Computed values

Formula; Symmetry; Case; observed; Functional; Remark; Result
ISbSe; P3m1, No. 156; -; -; PET-OMAD-S+D3(BJ) (machine-learned potential); -; "mean lattice thermal conductivity at 300 K 2.420 W/(m K); lattice thermal conductivity across the c axis at 300 K 2.965 W/(m K); lattice thermal conductivity along the c axis at 300 K 1.330 W/(m K); mean lattice thermal conductivity at 300 K with a single isotope of each element 2.435 W/(m K)"
w-AsB; -; under an applied pressure of 16 GPa; "AsB (F-43m) at ambient pressure: thermal conductivity = 1200 W/(m K) (300 K); AsB (cubic, F-43m) at ambient pressure: thermal conductivity = 1300 W/(m K)"; PET-OMAD-S+D3(BJ) (machine-learned potential); -; "mean lattice thermal conductivity at 300 K 528.3 W/(m K); lattice thermal conductivity across the c axis at 300 K 546.6 W/(m K); lattice thermal conductivity along the c axis at 300 K 491.7 W/(m K); mean lattice thermal conductivity at 300 K with a single isotope of each element 553.5 W/(m K)"
rhombohedral BaO₃Ti; -; (0001) in-plane biaxial strain of +1.6%; unstrained BaO3Ti (P4mm): thermal conductivity = 4.8 W/(m K) (250 K), thermal conductivity = 3.9 W/(m K) (single crystal, in the basal plane, 295 K, frequency-domain thermoreflectance), thermal conductivity = 2.6 W/(m K) (single crystal, along c, 295 K, frequency-domain thermoreflectance); DFT (PBEsol); doubtful: two programs disagree under PBEsol; "mean lattice thermal conductivity at 300 K 5.203 W/(m K); lattice thermal conductivity across the c axis at 300 K 5.307 W/(m K); lattice thermal conductivity along the c axis at 300 K 4.996 W/(m K); mean lattice thermal conductivity at 300 K with a single isotope of each element 5.218 W/(m K)"
BiO₈V₂Y; I4̄m2, No. 119; -; -; r2SCAN meta-GGA; -; "mean lattice thermal conductivity at 300 K 3.620 W/(m K); lattice thermal conductivity across the c axis at 300 K 3.231 W/(m K); lattice thermal conductivity along the c axis at 300 K 4.401 W/(m K); mean lattice thermal conductivity at 300 K with a single isotope of each element 3.622 W/(m K)"
ordered Hg₀.₂₅Zn₀.₇₅Te; R3m, No. 160; -; -; PET-OMat-S (machine-learned potential); -; "mean lattice thermal conductivity at 300 K 2.168 W/(m K); lattice thermal conductivity across the c axis at 300 K 2.678 W/(m K); lattice thermal conductivity along the c axis at 300 K 1.150 W/(m K); mean lattice thermal conductivity at 300 K with a single isotope of each element 2.206 W/(m K)"
Au2O3; Fdd2; -; -; PET-OMAD-S (machine-learned potential); -; "mean lattice thermal conductivity at 300 K 32.67 W/(m K); mean lattice thermal conductivity at 300 K with a single isotope of each element 32.69 W/(m K)"
wurtzite MgTe; -; -; -; DFT (PBEsol); -; "mean lattice thermal conductivity at 300 K 8.574 W/(m K); lattice thermal conductivity across the c axis at 300 K 8.214 W/(m K); lattice thermal conductivity along the c axis at 300 K 9.294 W/(m K); mean lattice thermal conductivity at 300 K with a single isotope of each element 8.818 W/(m K)"
Sc3AlN4; Cmmm; -; -; PET-OMAD-S (machine-learned potential); -; "mean lattice thermal conductivity at 300 K 14.59 W/(m K); mean lattice thermal conductivity at 300 K with a single isotope of each element 14.60 W/(m K)"
ordered Sn₀.₂₅Si₀.₇₅O₂; Cmmm, No. 65; -; -; PET-MAD-S 1.6 (machine-learned potential); -; "mean lattice thermal conductivity at 300 K 22.81 W/(m K); mean lattice thermal conductivity at 300 K with a single isotope of each element 23.56 W/(m K)"
Al5As2Sb3; I-4m2; +1% biaxial strain in the (001) plane; -; PET-OMAD-S+D3(BJ) (machine-learned potential); -; "mean lattice thermal conductivity at 300 K 25.05 W/(m K); lattice thermal conductivity across the c axis at 300 K 28.55 W/(m K); mean lattice thermal conductivity at 300 K with a single isotope of each element 25.36 W/(m K)"
CdP₂; Pna2₁, No. 33; -; CdP2 (P43212): thermal conductivity = 15 W/(m K) (single crystal, 300 K); PET-OMAD-S (machine-learned potential); -; "mean lattice thermal conductivity at 300 K 7.611 W/(m K); mean lattice thermal conductivity at 300 K with a single isotope of each element 7.780 W/(m K)"
ordered Cd₀.₂₅Zn₀.₇₅Te; P3m1, No. 156; -; -; PET-MAD-S 1.6 (machine-learned potential); -; "mean lattice thermal conductivity at 300 K 7.303 W/(m K); lattice thermal conductivity across the c axis at 300 K 8.307 W/(m K); lattice thermal conductivity along the c axis at 300 K 5.296 W/(m K); mean lattice thermal conductivity at 300 K with a single isotope of each element 7.517 W/(m K)"
zinc-blende ZnSe; F-43m; -; thermal conductivity = 19 W/(m K) (sphalerite); r2SCAN meta-GGA; -; "mean lattice thermal conductivity at 300 K 18.93 W/(m K); mean lattice thermal conductivity at 300 K with a single isotope of each element 20.10 W/(m K)"
CdPbSe₂; R3̄m, No. 166; -; -; r2SCAN meta-GGA; -; "mean lattice thermal conductivity at 300 K 1.127 W/(m K); lattice thermal conductivity across the c axis at 300 K 1.060 W/(m K); lattice thermal conductivity along the c axis at 300 K 1.262 W/(m K); mean lattice thermal conductivity at 300 K with a single isotope of each element 1.130 W/(m K)"
AlSb; -; under an applied pressure of 1 GPa; AlSb (sphalerite, F-43m) at ambient pressure: thermal conductivity = 60 W/(m K) (300 K); DFT (PBEsol); -; "mean lattice thermal conductivity at 300 K 41.02 W/(m K); mean lattice thermal conductivity at 300 K with a single isotope of each element 41.88 W/(m K)"
O₄SiTi; Cmmm, No. 65; under an applied pressure of 5 GPa; -; PET-OMAD-S (machine-learned potential); -; "mean lattice thermal conductivity at 300 K 31.41 W/(m K); mean lattice thermal conductivity at 300 K with a single isotope of each element 31.75 W/(m K)"
Al₂AsGaP₂; P3m1, No. 156; under an applied pressure of 0.5 GPa; -; PET-OMat-S (machine-learned potential); -; "mean lattice thermal conductivity at 300 K 38.23 W/(m K); lattice thermal conductivity across the c axis at 300 K 41.87 W/(m K); lattice thermal conductivity along the c axis at 300 K 30.94 W/(m K); mean lattice thermal conductivity at 300 K with a single isotope of each element 38.77 W/(m K)"
Al₃As₂P; I4̄m2, No. 119; under an applied pressure of 2 GPa; -; PET-OMat-S (machine-learned potential); -; "mean lattice thermal conductivity at 300 K 46.62 W/(m K); lattice thermal conductivity across the c axis at 300 K 50.62 W/(m K); lattice thermal conductivity along the c axis at 300 K 38.63 W/(m K); mean lattice thermal conductivity at 300 K with a single isotope of each element 46.62 W/(m K)"
S₂Sn; Fd3̄m, No. 227; -; S2Sn (P-3m1): thermal conductivity = 3.45 W/(m K) (nanostructure, 16 nm, in the basal plane, 295 K, microfabricated thermoelectric measurement platform); PET-OMat-S (machine-learned potential); -; "mean lattice thermal conductivity at 300 K 5.120 W/(m K); mean lattice thermal conductivity at 300 K with a single isotope of each element 5.208 W/(m K)"
AlGa₅N₆; P31m, No. 157; -; -; PET-OMat-S+D3(BJ) (machine-learned potential); -; "mean lattice thermal conductivity at 300 K 126.7 W/(m K); lattice thermal conductivity across the c axis at 300 K 125.5 W/(m K); lattice thermal conductivity along the c axis at 300 K 129.1 W/(m K); mean lattice thermal conductivity at 300 K with a single isotope of each element 137.0 W/(m K)"
AgO₂Sc; P6₃/mmc, No. 194; -; -; PET-OMAD-S (machine-learned potential); -; "mean lattice thermal conductivity at 300 K 16.98 W/(m K); lattice thermal conductivity across the c axis at 300 K 15.05 W/(m K); lattice thermal conductivity along the c axis at 300 K 20.85 W/(m K); mean lattice thermal conductivity at 300 K with a single isotope of each element 17.04 W/(m K)"
defect chalcopyrite Al₂Se₄Zn; -; -; -; PET-OMat-S+D3(BJ) (machine-learned potential); -; "mean lattice thermal conductivity at 300 K 7.836 W/(m K); lattice thermal conductivity across the c axis at 300 K 7.568 W/(m K); lattice thermal conductivity along the c axis at 300 K 8.371 W/(m K); mean lattice thermal conductivity at 300 K with a single isotope of each element 8.126 W/(m K)"
2H-CuO₂Y; P6₃/mmc, No. 194; under an applied pressure of 2.5 GPa; -; PET-OMat-S (machine-learned potential); -; "mean lattice thermal conductivity at 300 K 17.26 W/(m K); lattice thermal conductivity across the c axis at 300 K 15.52 W/(m K); lattice thermal conductivity along the c axis at 300 K 20.73 W/(m K); mean lattice thermal conductivity at 300 K with a single isotope of each element 17.40 W/(m K)"
TiGeO4; Pmn21; -; -; PET-OMat-S (machine-learned potential); -; "mean lattice thermal conductivity at 300 K 6.437 W/(m K); mean lattice thermal conductivity at 300 K with a single isotope of each element 6.484 W/(m K)"